Simulation summary

Cr₆FeNi (space group Pm-3) by SevenNet-l3i5 (machine-learned potential) -> average volume per atom 11.5 Å3/atom
1T-zirconium(IV) selenide by hybrid DFT (HSE06) -> computed smallest direct gap 1.794 eV [measured: smallest direct gap = 1.61 eV]
gamma-copper monobromide (space group F-43m) by GW (G0W0@PBE) -> computed energy gap 1.18 eV [measured: band gap = 3.05 eV (zinc blende, 298 K)]
BaSrZrTiO6 (space group Pmm2), +1.5% uniaxial strain along [001], other dimensions held by DFT-PBE -> ⟨dNN⟩ 2.125 Å, shortest Ba nearest-neighbour distance 2.856 Å, longest Ba–X distance (X = first-shell neighbor) 3.078 Å
Ru₃Ir (space group Pmm2), +1.5% (010) biaxial strain by WC -> density of electronic states g(E) within roughly 0.2 eV on either side of the Fermi level 0.835 states/eV per atom, ⟨vF⟩ 5.636 10⁵ m/s
HfVSi₂ (space group Pmn2₁) by rSCAN (remark: doubtful: it includes the strain energy of another functional's geometry) -> E_form -0.60 eV per atom
CuS (space group F-43m) by DFT-PBE -> compression modulus 83 GPa
HfZr₂NbO₈ (space group I-4) by WC (remark: doubtful: it includes the strain energy of another functional's geometry) -> E_form -3.31 eV per atom
Sn₃Ge (space group P-4m2) by PW91 -> density of electronic states g(E) within roughly 0.2 eV on either side of the Fermi level 0.095 states/eV per atom
tetragonal molybdenum(IV) oxide by revPBE -> net spin moment 0.67 μB per atom
AuCu5Sn6 (space group C2/m) by SevenNet-l3i5 (machine-learned potential) -> shear modulus (VRH average) 17.74 GPa, polycrystalline Young's modulus (Hill) 49.26 GPa, ν_VRH 0.388, polycrystalline P-wave velocity 3.386 km s⁻¹, vt (polycrystal) 1.448 km s⁻¹, θD^el 179.3 K
Hg3Zn3S5Se (space group P3m1), +2% biaxial strain in the (0001) plane by WC -> energy difference ΔE with respect to the unstrained lattice 5.391 meV atom⁻¹, direction-averaged in-plane stress σip (positive for tension) 1.824 GPa
Sn₂HfSiO₈ (space group C2) by DFT-PBE -> average Hf-site bond length (4 nearest neighbors) 1.946 Å
Ge₃Si (space group C2/m), -3% (001) biaxial strain by r2SCAN+rVV10 -> energy difference ΔE with respect to the unstrained lattice 22.79 meV atom⁻¹, direction-averaged in-plane stress σip (positive for tension) -5.741 GPa
In₂AlP₃ (space group P3m1) by DFT-PBE -> computed smallest direct gap 1.073 eV
L12 Ni₃Pd (space group Pm-3m) by DFT-PBEsol -> average volume per atom 11.5 Å3/atom
VPtSi (space group F-43m), at the lattice parameters of VNiSi by DFT (LDA) -> density of electronic states g(E) within roughly 0.2 eV on either side of the Fermi level 1.027 states/eV per atom, ⟨vF⟩ 2.368 10⁵ m/s, spin polarization near EF 3.47 %, largest local spin magnetic moment μ_spin 0.167 Bohr magnetons
RuCuAl2 (space group Amm2), -3% biaxial strain in the (001) plane by DFT-PBEsol -> average volume per atom 12.8 Å3/atom
W₂SSe₃ (space group P-3m1), P-3m1 ordering, 5% unlike pairs by GFN1-xTB (tight binding) -> computed smallest direct gap 1.963 eV
AgSn (space group Pm-3m) by DFT-PBEsol -> average volume per atom 21.3 Å3/atom
yttrium zirconate pyrochlore by PBE0@PBE -> computed energy gap 5.36 eV
SnGe3O8 (space group Immm), -1.2% uniaxial strain along [010] by HSE06@PBE -> computed energy gap 3.09 eV
MgZn₃Te₄ (space group Amm2), -0.75% (001) biaxial strain by DFT (r2SCAN) -> energy difference ΔE with respect to the unstrained lattice 0.660 meV atom⁻¹, direction-averaged in-plane stress σip (positive for tension) -0.447 GPa
CuInI4 (space group R-3m), +3% biaxial strain in the (0001) plane, other dimensions held by PBE+D3(BJ) -> energy difference ΔE with respect to the unstrained lattice 10.94 meV atom⁻¹, direction-averaged in-plane stress σip (positive for tension) 1.652 GPa